[PBE0] low-pressure magnesium boronitride: calculated minimum vertical gap between the valence and conduction bands = 3.30 eV, D_calc = 2.41 g/cm^3, E_hull (compound itself excluded from the hull) = 36 meV atom⁻¹; vs expt.: density 2.4 g/cm³ (hexagonal, Mg3BN3(I), low-pressure phase, calculated from lattice parameters)
[PBE0] monoclinic Ti3GeO8 (P2/m, monoclinic): calculated minimum vertical gap between the valence and conduction bands = 4.02 eV, D_calc = 4.74 g/cm^3, E_hull (compound itself excluded from the hull) = 27 meV atom⁻¹
[HSE06 hybrid DFT] tetragonal KNaO (P4/nmm, tetragonal): calculated minimum vertical gap between the valence and conduction bands = 4.06 eV
[HSE06+D3] orthorhombic CuAlSeS (I2_12_12_1, orthorhombic): calculated minimum vertical gap between the valence and conduction bands = 2.76 eV, calculated E_g (with SOC) = 2.74 eV, D_calc = 4.31 g/cm^3, E_hull (compound itself excluded from the hull) = 8 meV atom⁻¹
[DFT (PBEsol)] 2H-CuCoO2: calculated minimum vertical gap between the valence and conduction bands = 0.63 eV
[HSE06 hybrid DFT] hexagonal Ca3GaN3 (P6_3/m, hexagonal): calculated minimum vertical gap between the valence and conduction bands = 2.13 eV, D_calc = 3.43 g/cm^3, E_hull (compound itself excluded from the hull) = -1 meV atom⁻¹
[HSE06 hybrid DFT] rhombohedral CdGaSbTe (R3m, rhombohedral): calculated minimum vertical gap between the valence and conduction bands = 0.60 eV
[r²SCAN+rVV10] monoclinic Cu2Ga2Te3Se (C2, monoclinic): calculated minimum vertical gap between the valence and conduction bands = 0.69 eV
[HSE06 hybrid DFT] monoclinic Sr2Cu2HfS5 (C2/m, monoclinic): calculated minimum vertical gap between the valence and conduction bands = 1.33 eV, calculated E_g (with SOC) = 1.06 eV
[HSE06 hybrid DFT] orthorhombic La2PdO4 (Cmce, orthorhombic): calculated minimum vertical gap between the valence and conduction bands = 1.42 eV, calculated E_g (with SOC) = 1.38 eV
[HSE06 hybrid DFT] trigonal Pt3P2S8 (P-3m1, trigonal): calculated minimum vertical gap between the valence and conduction bands = 3.27 eV, calculated E_g (with SOC) = 3.07 eV, D_calc = 4.31 g/cm^3, E_hull (compound itself excluded from the hull) = -13 meV atom⁻¹
[HSE06 hybrid DFT] Ca3Zr2O7 (I4/mmm): calculated minimum vertical gap between the valence and conduction bands = 5.09 eV, calculated E_g (with SOC) = 4.63 eV
[r²SCANh] monoclinic BeSiAsP (Cc, monoclinic): calculated minimum vertical gap between the valence and conduction bands = 1.80 eV, calculated E_g (with SOC) = 1.75 eV, D_calc = 3.36 g/cm^3, E_hull (compound itself excluded from the hull) = 4 meV atom⁻¹
[HSE06 hybrid DFT] trigonal Sr3Ga3Ge2SbO14 (P321, trigonal): calculated minimum vertical gap between the valence and conduction bands = 5.16 eV
[r²SCAN0] orthorhombic PbZrO3 (lead(II) zirconate) (Amm2, orthorhombic): calculated minimum vertical gap between the valence and conduction bands = 5.00 eV, calculated E_g (with SOC) = 4.39 eV, D_calc = 7.97 g/cm^3, E_hull (compound itself excluded from the hull) = 56 meV atom⁻¹; vs expt.: PbZrO3 (Pbam): density 8.3 g/cm³
[HSE06 hybrid DFT] orthorhombic SrIn2O4 (strontium indium oxide) (Pnma, orthorhombic): calculated minimum vertical gap between the valence and conduction bands = 3.52 eV, calculated E_g (with SOC) = 3.46 eV; vs expt.: band gap 3.8 eV (orthorhombic, powder, UV-vis diffuse reflectance), band gap 3.6 eV (tunnel structure)
[HSE06 hybrid DFT] spinel cadmium aluminum selenide: calculated minimum vertical gap between the valence and conduction bands = 2.52 eV; vs expt.: CdAl2Se4 (I-4): optical gap 2.95 eV (assuming a direct transition, at room temperature, by optical transmittance and reflectance, on a single crystal)
[r²SCAN+U] rhombohedral BiNi2ScO6 (R3, rhombohedral): calculated minimum vertical gap between the valence and conduction bands = 1.62 eV, calculated E_g (with SOC) = 1.53 eV
[HSE06 hybrid DFT] enargite Cu3AsS4: calculated minimum vertical gap between the valence and conduction bands = 1.29 eV, calculated E_g (with SOC) = 1.29 eV, D_calc = 4.43 g/cm^3, E_hull (compound itself excluded from the hull) = -34 meV atom⁻¹; vs expt.: smallest direct gap 1.44 eV (optical and photocurrent spectra), band gap 1.28 eV (powder, diffuse reflectance absorption edge), density 4.45 g/cm³ (enargite, natural mineral)
[r²SCANh] monoclinic YTa3N6 (P2_1/m, monoclinic): calculated minimum vertical gap between the valence and conduction bands = 1.38 eV, D_calc = 10.53 g/cm^3, E_hull (compound itself excluded from the hull) = 57 meV atom⁻¹
[HSE06 hybrid DFT] rhombohedral Bi2Sn3Te6 (R-3m, rhombohedral): calculated minimum vertical gap between the valence and conduction bands = 0.64 eV, calculated E_g (with SOC) = 0.07 eV
[HSE06 hybrid DFT] triclinic Cu2InGaSeS3 (P1, triclinic): calculated minimum vertical gap between the valence and conduction bands = 1.50 eV
[HSE06 hybrid DFT] tetragonal LiGaSe2 (lithium gallium diselenide) (I-42d, tetragonal): calculated minimum vertical gap between the valence and conduction bands = 3.24 eV, calculated E_g (with SOC) = 3.14 eV; vs expt.: band gap 3.4 eV (powder, optical band gap)
[HSE06 hybrid DFT] monoclinic LiBaLuS3 (C2/m, monoclinic): calculated minimum vertical gap between the valence and conduction bands = 2.86 eV, calculated E_g (with SOC) = 2.62 eV